According to GGA-PBE, hexagonal KGeAsCl2 (space group No. 187) has a DOS near EF (about ±0.2 eV) of 1.173 states/eV per atom.
According to optB88-vdW, orthorhombic Fe2Mn2N (space group No. 65) (uniaxial strain ∥ [001]: -1.5%) has a DOS near EF (about ±0.2 eV) of 1.249 states/eV per atom, a degree of spin polarisation around EF of 19.41 % and a maximum local spin moment of 1.907 Bohr magnetons.
According to GGA-PBE, a 2D sheet of NbSSe has a DOS near EF (about ±0.2 eV) of 0.896 states/eV per atom.
At the LDA (VWN) level, trigonal V3S4Se2 (space group No. 164) (uniaxial strain ∥ [11-20]: +1.5%) shows a DOS near EF (about ±0.2 eV) of 0.779 states/eV per atom and a maximum local spin moment of 0.000 Bohr magnetons.
At the DFT-LDA level, 1T-NiTe2 (space group P-3m1) shows a DOS near EF (about ±0.2 eV) of 0.539 states/eV per atom and an average Fermi velocity of 5.983 10⁵ m/s.
According to r²SCAN, B2 AlIr (space group No. 221) (pressurized to 3 GPa) has a DOS near EF (about ±0.2 eV) of 0.224 states/eV per atom, an average Fermi velocity of 5.154 10⁵ m/s and a melting temperature Tm of 2785 K. As measured, AlIr (Pm-3m) at ambient pressure has a melting point of 2393 K (phase-diagram study by thermal analysis).
According to LAK, hexagonal Nb2CPb (space group No. 194) has a DOS near EF (about ±0.2 eV) of 0.420 states/eV per atom.
According to optB88-vdW, monoclinic NbTa2Se2Te4 (space group No. 8) (uniaxial strain ∥ [001]: -0.75%) has a DOS near EF (about ±0.2 eV) of 0.435 states/eV per atom, a total energy per atom referenced to zero strain of 0.176 meV atom⁻¹ and a stress along the uniaxial loading direction (positive for tension) of -0.285 GPa.
According to DFT-LDA, trigonal PbZrSr2S6 (space group No. 164) (pressurized to 4.5 GPa) has a DOS near EF (about ±0.2 eV) of 0.225 states/eV per atom.
According to DFT-LDA, orthorhombic IrRuO4 (space group No. 65) (-2.25% (100) biaxial strain) has a DOS near EF (about ±0.2 eV) of 0.471 states/eV per atom.
According to GGA-PBE, a sheet of FeBrCl (on the lattice of CuBrCl) has a DOS near EF (about ±0.2 eV) of 1.056 states/eV per atom, a degree of spin polarisation around EF of -100 % and a maximum local spin moment of 3.608 Bohr magnetons.
At the DFT-LDA level, SrPbZrNbO6 (space group P4mm) (at 5 GPa) shows a DOS near EF (about ±0.2 eV) of 0.348 states/eV per atom.